Calculated properties

With DFT (PBE), we obtain for Ga2 N1 P1 [Pmc21, no. 26] a shear modulus (Hill average) of 66.10 GPa, a Young's modulus (Hill average) of 164.8 GPa, a Poisson's ratio (Hill average) of 0.246, a Vickers hardness (empirical estimate) of 9.981 GPa, a longitudinal speed of sound in a polycrystal of 6.383 km/s and a transverse speed of sound in a polycrystal of 3.704 km/s.
Calculations on perovskite YGaO3 with DFT (PBEsol) yield a bulk modulus of 192 GPa.
With DFT (PBE), we obtain for Al5InAsSb5 [Cm] (on the lattice of InGa5AsSb5) a mean electron effective mass of 0.06 electron masses.
With DFT (PBEsol), we obtain for ZrTiN2O [Cm] (+1.6% uniaxial strain along [100], other dimensions held) a theoretical band gap of 1.23 eV.
With MACE-MPA-0 (machine-learned potential), we obtain for MnFeCo [P3m1] an elastic constant C44 of 72.53 GPa, a Poisson's ratio (Hill average) of 0.234, a longitudinal speed of sound in a polycrystal of 5.136 km/s, a transverse speed of sound in a polycrystal of 3.026 km/s and an elastic Debye temperature of 452.8 K.
Calculations on Al1 As1 Bi1 P1 [Pmm2, no. 25] with DFT (PBE) yield a density of 5.054 g/cm³, a mean distance to the nearest neighbour of 2.527 Å, a lattice constant a of 4.094 Å, a lattice constant b of 4.315 Å, a lattice constant c of 6.358 Å and a mean distance from the Bi site to its 4 nearest neighbours of 2.839 Å.
With PET-OMAD-S (machine-learned potential), we obtain for C1 N5 Nb6 [C2/m, no. 12] a formation energy of -1.13 eV per atom.
Calculations on diantimony tritelluride [Pnma, no. 62] with PET-OMat-S+D3(BJ) (machine-learned potential) yield a volume of 31.8 Å³ per atom. When Sb2Te3 (R-3m) is measured, the volume is 31.24 Å³/atom (diffraction).
Calculations on CsCl-type YZn with DFT (PBEsol) yield a density of states within about 0.2 eV of the Fermi level of 1.147 states/eV per atom, a mean Fermi velocity of 2.932 10⁵ m/s and a melting point of 1295 K. When it is measured, the melting point is 1378 K.
With DFT (PBE), we obtain for ferroelectric LiNbO3 [R3c] (remark: doubtful) a mean electron effective mass of 1.13 electron masses.
Calculations on O10 Sb1 Ta3 [Amm2, no. 38] with PBEsol0 yield a theoretical band gap of 5.20 eV.
With PET-MAD-S 1.6 (machine-learned potential), we obtain for In1 N2 Sc1 [Pm, no. 6] a bulk modulus of 197 GPa.
Calculations on zinc silicon nitride [P-6m2, no. 187] (at 6 GPa) with r2SCAN+D3(BJ) yield a density of states within about 0.2 eV of the Fermi level of 0.242 states/eV per atom and a mean Fermi velocity of 5.399 10⁵ m/s.
Calculations on Cd1 Hf4 O10 Zn1 [Amm2, no. 38] with MACE-MPA-0 (machine-learned potential) yield a shear modulus (Hill average) of 49.01 GPa, a Young's modulus (Hill average) of 131.1 GPa, a Poisson's ratio (Hill average) of 0.338, a longitudinal speed of sound in a polycrystal of 5.119 km/s, a transverse speed of sound in a polycrystal of 2.534 km/s and an elastic Debye temperature of 348.9 K.
Calculations on δ-tantalum(III) nitride with DFT (PBE) (remark: without LO-TO splitting) yield a highest zone-center phonon frequency of 381 cm⁻¹.
Calculations on Al8 Co4 Sc1 [I4/mmm, no. 139] with PET-OMat-S (machine-learned potential) yield an elastic constant C44 of 60.58 GPa.
Calculations on TiWVC2 [R3m] with DFT (PBEsol) yield a volume of 10.9 Å³ per atom.
With PBE+U, we obtain for F6 Hg1 K2 Ni1 [Fm-3m, no. 225] a volume of 16.2 Å³ per atom.
With DFT (PBE), we obtain for Cl1 Cu2 N1 [P-4m2, no. 115] a lattice constant a of 3.150 Å, a lattice constant c of 6.084 Å, a density of 4.855 g/cm³ and a mean distance to the nearest neighbour of 2.070 Å.
With GFN1-xTB (tight binding), we obtain for B3 Ga1 N2 P2 [P3m1, no. 156] (remark: without LO-TO splitting) a highest zone-center phonon frequency of 858 cm⁻¹.
With DFT (PBE), we obtain for Si2As3PO14 [P1] a mean electron effective mass of 0.51 electron masses.
With DFT (PBEsol), we obtain for C2 Si1 Sn1 [R3m, no. 160] (remark: without LO-TO splitting) a highest zone-center phonon frequency of 807 cm⁻¹.
With DFT (PBEsol), we obtain for Ge2 Mg1 O6 Zn1 [R3, no. 146] a theoretical band gap of 2.96 eV.
Calculations on nickelous oxide [R-3m, no. 166] (-1.5% biaxial strain in the (0001) plane) with rigid-ion Morse (force field) yield a volume of 9.0 Å³ per atom. In experiments on unstrained NiO (Fm-3m), the volume is 9.08 Å³/atom (diffraction).